Calculations on Fe5Ir in Cmmm with r2SCAN meta-GGA yield an atomic volume of 12.3 Å³/atom.
With r2SCAN meta-GGA, we obtain for a (110)-oriented surface of CsCl-type TiFe (no spin) an E_surf of 2.95 J/m^2.
Calculations on SmCo2Ge2 in I4/mmm with r2SCAN meta-GGA yield an atomic volume of 16.3 Å³/atom.
With HSE06 hybrid DFT, we obtain for Ag2CdGeS4 in Pmn21 a computed band-gap energy of 1.76 eV. As measured, Ag2CdGeS4 (Pna21) has an optical gap of 2.32 eV (at an unstated temperature, by diffuse reflectance spectroscopy).
Calculations on Hf4ZnN2 in P63/mmc with r2SCAN meta-GGA yield an atomic volume of 15.5 Å³/atom.
Calculations on La2Ni4AlSi3 in P-4m2 with r²SCAN, at 300 K with vibrations yield a vibrationally corrected r²SCAN volume at room temperature of 16.57 Å³/atom.
With r2SCAN meta-GGA, we obtain for Ru3IrO8 in Immm a net magnetic moment μ of 0.04 μB/atom.
With r2SCAN meta-GGA, we obtain for Zr10In3Sb3 in P-62m an atomic volume of 22.7 Å³/atom.
Calculations on BaMnTeO6 in P312 with HSE06 hybrid DFT yield a HSE06 BTE mean free path Λ50 at 50% thermal conductivity accumulation at room temperature of 23.7 nm and a four-phonon scattering fraction for heat-carrying phonons at room temperature (BTE, HSE06) of 6.1 %.
With r²SCAN+rVV10, we obtain for CdIn2Se4 in I-42m a bulk elastic modulus of 35 GPa.
With HSE06 hybrid DFT, we obtain for CuAlGeSe4 in I-4 a computed minimum vertical gap between the valence and conduction bands of 2.09 eV.
Calculations on a (102)-oriented surface of Zn2AsI in I-42d with r2SCAN meta-GGA yield an E_surf of 0.40 J/m^2.
Calculations on chalcopyrite CuAlSe2 in I-42d (temperature: 600, carriers: holes, doping: 19) with r²SCAN's bands with HSE06's correction to the gap (with spin-orbit coupling) yield a computed Eg (with SOC) of 2.26 eV. In the lab, CuAlSe2 (I-42d) shows a band gap of 2.6 eV.
Calculations on ZnNiF6 in R-3 with r2SCAN meta-GGA yield a highest Γ-point phonon frequency without LO–TO splitting of 626 1/cm, a fraction of the total IR intensity in the strongest line of 49 %, an IIR of the most intense line of 955 km/mol per formula unit, a ΣI_IR/V (all modes) of 22.26 km/mol per Å³ and a position of the strongest IR band of 624 1/cm.
With r2SCAN meta-GGA, we obtain for NaBC in P63/mmc a highest principal lattice thermal conductivity (LTC) at room temperature from an r2SCAN phonon BTE calculation of 114.59 W/mK.
With r2SCAN meta-GGA, we obtain for KAgZrTe3 in P21/m a rigidity modulus of 13 GPa and a Young's modulus E of 33 GPa.
With r2SCAN meta-GGA, we obtain for TiPN3 in C2/c a bulk elastic modulus of 233 GPa.
Calculations on Y2MoRu3 in P63/mmc with r²SCAN+rVV10 yield a net magnetic moment μ of 0.00 μB/atom.
With HSE06 hybrid DFT, we obtain for V(PO4)F in C2/c a computed band-gap energy of 2.86 eV.
With G0W0@r²SCAN, with spin-orbit coupling where it matters, at 300 K, we obtain for chalcopyrite AgInS2 a hole DOS effective mass (G0W0) of 0.72 m0.
With HSE06 hybrid DFT, we obtain for Ca3InN3 in P63/m an enthalpy of formation of -0.52 eV/atom.
With r2SCAN meta-GGA, we obtain for a (101)-oriented surface of Cd2Si2As3P in C2 an E_vac − E_VBM of 5.39 eV.
With r²SCAN+U, we obtain for the (11-22) surface of Ba2CrTaO6 in P63/mmc an E_surf of 1.38 J/m^2.
Calculations on Zn2Ge2AsP3 in C2 with r2SCAN meta-GGA yield an enthalpy of formation of -0.27 eV/atom.
Calculations on Al9CrO12(BO3)2 in P1 with r²SCAN+U yield a volumetric mass density of 3.02 g/cm3 and an energy relative to competing phases of 7 meV/atom.
With r2SCAN meta-GGA, we obtain for FeCo3Ge in Cmcm an enthalpy of formation of -0.13 eV/atom.
Calculations on La2SnTe in C2/c with Boltzmann equation in r²SCAN (remark: without scattering by electrons; metallic, and in good metals electrons carry most of the heat; the lattice part leaves out scattering by electrons, so may be too high) yield a κL anisotropy (max/min) at room temperature from the r²SCAN phonon BTE of 1.13, a lowest directional κL at room temperature (r2SCAN, phonon BTE) of 12.24 W/mK and a lattice thermal conductivity (κxx + κyy + κzz)/3 at room temperature (r2SCAN, BTE) of 13.15 W/mK.
With r2SCAN meta-GGA, we obtain for Ti2Tc3 in I4/mmm a bulk elastic modulus of 234 GPa.
With r²SCAN with the coupling to phonons, we obtain for Hf3Si2 in P4/mbm an electronic specific heat coefficient γ calculated with r2SCAN of 10.87 mJ/(mol K²).
With r2SCAN meta-GGA, we obtain for a (001)-oriented surface of BaLaMgRuO6 in Cm (remark: may be polar) an E_surf of 1.31 J/m^2.
With r²SCAN+rVV10, we obtain for a (11-1)-oriented surface of monoclinic Sr2ScSbO6 an E_surf of 1.51 J/m^2.
With r2SCAN meta-GGA, we obtain for SrTa2O6 in Pnma a bulk elastic modulus of 137 GPa.